{"compound": "CaIr2B2", "space_group": "Fddd, #70", "measured": "volume = 14.59 Å³/atom (diffraction)", "method": "r2SCAN", "volume [Å³ per atom]": 15}
{"compound": "Ag16Hg8MoSi7O32", "space_group": "P2", "method": "r2SCAN", "net moment [μB per atom]": 0.0}
{"compound": "CoAl3O6", "space_group": "R3, #146", "system": "(10-14)-oriented surface, spin-unpolarized", "method": "r2SCAN", "remark": "may be polar", "surface energy [J/m²]": 2.5}
{"compound": "ordered CdSiAs1.5P0.5", "space_group": "C2, #5", "method": "r2SCAN+D4", "net moment [μB per atom]": 0.0}
{"compound": "K2ZnTe2", "space_group": "Ibam", "system": "(010) surface", "method": "HSE06, as a correction to r2SCAN+rVV10", "ionisation energy by HSE06 [eV]": 4.32, "electron affinity by HSE06 at the most stable face [eV]": 1.45}
{"compound": "ordered Ge0.1875Si0.8125", "space_group": "P1, #1", "system": "Zn dopant on a Ge site", "method": "the study of a defect (r2SCAN, against HSE06's band edges)", "defect's formation energy in mid-gap, under the growth that favours it [eV]": 1.74}
{"compound": "MgPtIn", "space_group": "F-43m, #216", "system": "(110)-oriented surface", "method": "r2SCAN+rVV10", "work function [eV]": 4.1}
{"compound": "In7V8WO32", "space_group": "C2/m, #12", "method": "r2SCAN", "shear modulus [GPa]": 45, "Young's modulus [GPa]": 116}
{"compound": "Ag2GeTe2S", "space_group": "Cmc21, #36", "method": "HSE06", "calculated band gap [eV]": 0.6}
{"compound": "Ba8Sr8Ti15GeO48", "space_group": "I4mm, #107", "method": "r2SCANh", "net moment [μB per atom]": 0.0}
{"compound": "Nb5Pd4P4", "space_group": "I4/m", "method": "r2SCAN", "share of the equilibrium shape on {001} [%]": 2.8}
{"compound": "Dy3WO6(BO3)", "space_group": "P63", "method": "HSE06", "remark": "4f levels left out", "calculated least direct gap [eV]": 4.94}
{"compound": "Zr8O2N3", "space_group": "C2/m", "system": "(221) surface", "method": "r2SCAN", "work function [eV]": 3.0}
{"compound": "Sr3Ga3Ge2NbO14", "space_group": "P321, #150", "method": "r2SCAN+U ΔSCF, scaled to measurement", "estimated energy of Ce³⁺'s lowest 4f-5d absorption [eV]": 3.61}
{"compound": "ThSiO4", "space_group": "P21/c, #14", "method": "HSE06", "calculated band gap [eV]": 7.0}
{"compound": "CuHgInTe3", "space_group": "C2221, #20", "method": "r2SCAN", "bulk modulus [GPa]": 46}